Simulation summary

- Ti10Ga3Sb3 (P-62m), (0001) surface: RPBE RPBE-calculated hydrogen adsorption energy ΔE_H* -1.21 eV, RPBE-calculated nitrogen adsorption energy ΔE_N* -2.73 eV, RPBE adsorption energy of H relative to that of N 1.524 eV
- scheelite-type yttrium orthovanadate: r2SCAN energy of sulphidation by H2S 0.38 eV per H₂S
- Ag8Al7TaO16 (P-3m1): r2SCAN cell volume per atom 11.7 Å3/atom
- CuCrP2S6 (P21/c): r2SCAN+rVV10 sliding energy barrier 2.07 meV Å⁻², sliding energy barrier (higher value if there are two interlayer gaps) 2.07 meV Å⁻²
- Al2GaInO6 (Cm, No. 8), (20-1) surface: r2SCAN surface formation energy 1.09 J/m²
- Mg2Au5Al (Pbam): r2SCAN bulk modulus 116 GPa
- BaCaPb (Pnma): HSE06 theoretical energy gap 0.58 eV
- La3PdSb2 (Pnma): r2SCAN cell volume per atom 30.1 Å3/atom
- Hf3NZr (Cm, No. 8), point defect Cl(i): r2SCAN interstitial chlorine binding energy 1.09 eV, effective volume of one added chlorine atom 13.9 Å³, change in total cell magnetisation on addition of one chlorine atom 0.00 Bohr magnetons
- CuGa2Ti (P4/mmm, No. 123): r2SCAN ρ 7.29 g/cc, cohesion energy 3.85 eV per atom, density of states at the Fermi level 0.445 per eV per atom
- Bi15Sc16TaS48 (R3), (11-23) surface: r2SCAN surface formation energy 0.56 J/m²
- HgZn4Se5 (I-4): derived from a search for surface states (r2SCAN+rVV10) (remark: may differ on a face or cut of like energy) semilocal Eg(surface)/Eg(bulk) 100 %
- Ti4NbN5 (I4/m), (310) surface: r2SCAN r2SCAN E_ads(NH3, molecular) -0.94 eV
- BiS2 (bismuth disulfide) (C2/m, No. 12): DD-RSH-CAM with spin-orbit coupling theoretical energy gap 1.28 eV; vs experimental value: band gap 1.1 eV (monoclinic high-pressure phase, powder, UV-Vis-NIR spectroscopy)
- BaNa2S4Sn (I-42m, No. 121), (101) surface: r2SCAN (remark: perhaps lowered by a distortion) surface formation energy 0.47 J/m²
- Al2GeSe (I-42d, No. 122): HISS band gap calculated with HISS 2.07 eV, theoretical difference between the lowest direct and fundamental band gaps (E_dir − Eg) in HISS 0.20 eV